DFT results

Task: estimate the DFT (r2SCAN) result for Au5GeSb4 (I4/mmm).
Answer: second-order elastic constant C11 121 GPa, second-order elastic constant C12 106 GPa, second-order elastic constant C13 49.7 GPa, second-order elastic constant C33 174 GPa, second-order elastic constant C44 6.1 GPa and second-order elastic constant C66 67.2 GPa

Q: What does DFT (r2SCAN) give for BaSr(CN2)Cl2 (Cm)?
A: The shortest C–N bond length is 1.23 Å, the shortest Sr–N bond length is 2.63 Å, the shortest Ba–N bond length is 2.75 Å and the shortest Sr–Cl bond length is 3.02 Å.

Q: What does DFT (r2SCAN) give for rhombohedral La₃Ni₈Rh (R3̄m)?
A: The zz component of the Rh electric-field-gradient tensor in its principal axis system is -14.2 ×10²¹ V/m² and the EFG asymmetry parameter η at the Rh site is 0.00.

Q: What does DFT (r2SCAN) give for orthorhombic Ir₆Sc₅Y (Cmmm)?
A: The absorption cross section per unit volume of a small sphere in water from 400 to 700 nm is 23 μm²/μm³ and the absorption cross section per unit volume of a small sphere in water from 700 to 1350 nm is 3.7 μm²/μm³.

Q: What does DFT (r2SCAN) give for orthorhombic GaIr₅Nb₄ (Pmmm)?
A: The shortest Ir–Ga bond length is 2.74 Å, the Ir–Ir nearest-neighbor distance is 2.74 Å and the shortest Nb–Ir bond length is 2.76 Å.

Q: What does r²SCAN+rVV10 give for trigonal CaCl₆RbRh (P312)?
A: The in-plane (ab) hole effective mass is 13 m0 and the c-axis hole effective mass is 11 m0.

Task: estimate the DFT (r2SCAN) result for monoclinic CrS₂Tl (P2₁/m).
Answer: ΔEf -0.84 eV per atom

Q: What does DFT (r2SCAN) give for NiRhCuIn (F-43m)?
A: The shear modulus is 53.3 GPa, the modulus of elasticity is 145 GPa, the Poisson's coefficient ν is 0.36, the calculated density is 10.2 g/cc, the bulk modulus of elasticity is 174 GPa and the universal anisotropy is 2.5.

Task: estimate the DFT (r2SCAN) result for tetragonal MgRh₅Sc₂Si₂ (P4/mbm).
Answer: Drude plasma frequency 3.21 eV, Fermi-surface rms average of vF 4.89 ×10⁵ m/s, resistivity–mean free path product (ρλ) 24.6 ×10⁻¹⁶ Ω m², lowest plasma frequency ωp 1.51 eV, largest principal plasma frequency 5.12 eV and resistivity–mean free path product along the best axis 10.1 ×10⁻¹⁶ Ω m²

Q: What does r²SCAN+U give for monoclinic Ca₂CoO₆Ta (P2₁/m)?
A: The second-order elastic constant C46 is 0.0 GPa.

Task: estimate the r²SCAN+rVV10 result for monoclinic C₁₂H₈O₄Pb (C2/c).
Answer: electron effective mass m* 1.20 m0

Q: What does DFT (r2SCAN) give for tetragonal hafnium monosulfide (HfS) (I4₁md)?
A: The Pugh's ratio B/G is 1.52, the longitudinal elastic wave velocity (vl) is 5.44 km s⁻¹, the speed of sound (transverse waves) is 3.22 km s⁻¹, the Debye sound velocity vD is 3.56 km s⁻¹, the Debye temperature θD is 412 K and the minimum phonon thermal conductivity is 0.99 W/m·K.

Q: What does DFT (r2SCAN) give for tetragonal Ga₃PdSr₂Zn₄ (P4̄m2)?
A: The average partial charge on strontium by Bader partitioning is 1.38 e, the average partial charge on palladium by Bader partitioning is -0.76 e, the average partial charge on zinc by Bader partitioning is -0.17 e and the average partial charge on gallium by Bader partitioning is -0.44 e.

Task: estimate the DFT (r2SCAN) result for Zr4AuGe (P4/mcc).
Answer: ε1 at 633 nm -1.8 and imaginary permittivity ε″ at 633 nm 21

Task: estimate the DFT (r2SCAN) result for tetragonal CoH₅Rb₂ (P4/mmm).
Answer: ΔEf -0.18 eV per atom

Q: What does GW (G0W0 from r²SCAN) give for monoclinic scandium oxyfluoride (ScOF) (P2₁/c)?
A: The calculated minimum direct band gap is 7.83 eV, the quasiparticle weight at the valence band maximum is 0.76 and the QP renormalization factor Z_CBM is 0.79.

Task: estimate the r²SCAN+rVV10 result for RbPuSnI6 (P312).
Answer: splitting between the top valence band and the next same-spin band 0.07 eV and magnitude of the VBM offset between spin channels 0.32 eV

Q: What does r²SCAN + spin-orbit coupling give for trigonal AcGaO₈P₂ (P3̄)?
A: The r2SCAN band gap with spin-orbit coupling is 6.03 eV.

Task: estimate the DFT (r2SCAN) result for trigonal Al₂CaYZn₂ (P3̄m1).
Answer: CIE 1976 lightness 75, colour parameter a* 4, CIELAB b* 1 and CIE 1976 a,b chroma 4

Q: What does DFT (r2SCAN) give for tetragonal calcium indium sulfide (CaIn₂S₄) (P4₁22)?
A: The zz component of the Ca electric-field-gradient tensor in its principal axis system is -0.54 ×10²¹ V/m², the EFG asymmetry parameter η at the Ca site is 0.91, the absolute value of the nuclear quadrupole coupling constant of calcium is 0.534 MHz and the frequency of the uppermost Ca NQR line is 0.104 MHz.

Q: What does DFT (r2SCAN) give for tetragonal OPuTl (P4/nmm)?
A: The shortest Pu–O bond length is 2.32 Å and the Tl–Tl nearest-neighbor distance is 3.26 Å.

Task: estimate the DFT (r2SCAN) result for trigonal Au₂CMn₄N (P3̄m1).
Answer: D(EF) 0.33 per eV per atom

Q: What does DFT (r2SCAN) give for orthorhombic AlFeTi (Cmcm)?
A: The ΔEf is -0.32 eV per atom.

Task: estimate the DFT (r2SCAN) result for tetragonal AlFeHf₄ (P4/mcc).
Answer: DOS at EF with SOC 0.73 per eV per atom and atomisation energy per atom including spin-orbit effects 5.54 eV per atom

When BiLaOS2 (P4/nmm) is measured, the band gap is 1.0 eV (tetragonal layered, CeOBiS2 type, powder, diffuse reflectance).
Task: estimate the GW (G0W0 from r²SCAN) result for tetragonal BiLaOS₂ (P4/nmm).
Answer: calculated band gap 1.37 eV

Task: estimate the DFT (r2SCAN) result for Y2AgSi3 (Fmmm).
Answer: spectral position of the reflectivity minimum 450 nm and reflectance R(λ_dip) 44 %

Q: What does DFT (r2SCAN) give for orthorhombic B₂Ir₂Nd (Fddd)?
A: The reflectance at a wavelength of 450 nm is 42 %, the reflectance at a wavelength of 550 nm is 38 %, the reflectance at a wavelength of 633 nm is 37 % and the reflectance at a wavelength of 650 nm is 36 %.

Q: What does r²SCAN+rVV10 shifted to the HSE06 gap give for monoclinic S₂SrTe (C2/c)?
A: The refractive index n for 589 nm light polarised at 9° to the c axis is 2.16, the RI at 589 nm (along b) is 3.36 and the refractive index at 589 nm nearly normal to the bc plane is 3.26.

Task: estimate the DFT (r2SCAN) result for Ba3CaTe2O9 (P-3m1).
Answer: spectral position of the reflectivity minimum 530 nm and reflectance R(λ_dip) 6 %

Q: What does DFT (r2SCAN) give for monoclinic lithium holmium tetraphosphate (LiHoP₄O₁₂) (C2/c)?
A: The ΔEf is -2.68 eV per atom.

Task: estimate the DFT (r2SCAN) result for monoclinic O₂₄Ti₇Zr₅ (Pc).
Answer: ΔEf -3.49 eV per atom

Q: What does r²SCAN+rVV10 give for Sr4YTe5 (I4/m)?
A: The number of 4d electrons per yttrium atom in filled states is 2.0, the number of 5s electrons per tellurium atom in filled states is 1.8, the occupied Te 5s band centre relative to EF is -12.25 eV, the number of 5p electrons per tellurium atom in filled states is 5.2 and the occupied Te 5p band centre relative to EF is -3.84 eV.